First-principles data

crystal & space group & case & functional & result & experimental value \\
\hline
rhombohedral BiSb (bismuth antimonide) & #160 & - & r2SCAN+D4 & G-modulus 21 GPa; Young's modulus E 53 GPa & - \\
ZnAlIO6 & P-31c & - & HSE06 & theoretical min. direct gap 4.23 eV; theoretical band gap with SOC 4.05 eV & - \\
CsSnTe2 & P-1 & - & r2SCAN+rVV10 & bulk elastic modulus 12 GPa & - \\
trigonal Zn$_{2}$P & #164 & - & r2SCAN & formation enthalpy -0.10 eV/atom & - \\
CaMg2N2 & P-3m1 & - & HSE06 & theoretical min. direct gap 3.28 eV & band gap = 3.25 eV (powder, optical reflectance) \\
RbKTi4W10Bi2 & P4/nmm & - & r2SCAN+rVV10 & ECS flatness 13.30; area-averaged γ of the equilibrium crystal shape (ECS) 0.39 J m⁻²; Wulff shape sphericity Ψ 0.38 & - \\
tetragonal PtCuBe$_{2}$ & #123 & (111) facet & r2SCAN & γ$_{surf}$ 1.67 J m⁻² & - \\
ThNTe3 & P4/nmm & - & r2SCAN+rVV10 & volume per atom 28.8 Å³ per atom & - \\
orthorhombic PrNiIn$_{2}$ & #63 & - & r2SCAN & bulk elastic modulus 79 GPa & - \\
tetragonal Cu$_{2}$Cd$_{5}$InS$_{8}$ & #111 & - & r2SCAN & bulk elastic modulus 65 GPa & - \\
α-aluminium trifluoride & #167 & (01$\bar{1}$2) facet & r2SCAN & γ$_{surf}$ 1.07 J m⁻² & - \\
cubic SrLaAlTiO$_{6}$ & #216 & - & r2SCAN & formation enthalpy -3.54 eV/atom & - \\
Co5As & P4/mmm & - & r2SCAN & density 7.90 g/cm^3; E$_{hull}$ (compound itself excluded from the hull) 145 meV per atom; cohesive energy 4.34 eV/atom; electronic density of states at the Fermi level N(E$_{F}$) 0.83 per eV per atom & - \\
trigonal Co$_{8}$Ir$_{15}$Zn$_{9}$ & #156 & (0001) facet & PET-MAD & non-dissociative N$_{2}$ adsorption energy for structures optimised and evaluated with a machine-learning interatomic potential -0.26 eV & - \\
eta-Fe$_{5}$Si$_{3}$ & - & - & r2SCAN & volume per atom 11.4 Å³ per atom & volume = 11.58 Å³/atom (diffraction) \\
BaCr4S7 & P21/c & - & HSE06 & theoretical min. direct gap 1.56 eV; theoretical band gap with SOC 1.55 eV & - \\